{"compound": "CrRuTaZr", "space_group": "P4mm", "method": "r²SCAN", "cell volume per atom [Å³/atom]": 16.2}
{"compound": "FLuS", "space_group": "P4/nmm", "method": "HSE", "cell volume per atom [Å³/atom]": 15.5, "observed": "FLuS (R-3m): volume = 18.72 Å³/atom (diffraction)"}
{"compound": "As3Sc4Te", "space_group": "Cmmm", "method": "HSE", "cell volume per atom [Å³/atom]": 21.5}
{"compound": "C3HfMo2", "space_group": "P-3m1", "method": "SevenNet-l3i5 (machine-learned potential)", "cell volume per atom [Å³/atom]": 11.1}
{"compound": "INaSrTe", "space_group": "R3m", "method": "PET-OMAD-S (machine-learned potential)", "cell volume per atom [Å³/atom]": 35.6}
{"compound": "HgMg2Se6Zn3", "space_group": "P3m1", "method": "PET-OMat-S (machine-learned potential)", "cell volume per atom [Å³/atom]": 25.9}
{"compound": "CuSbSn", "space_group": "P4/nmm", "method": "r²SCAN", "cell volume per atom [Å³/atom]": 22.9}
{"compound": "B3V", "space_group": "R-3m", "method": "rSCAN", "cell volume per atom [Å³/atom]": 8.4}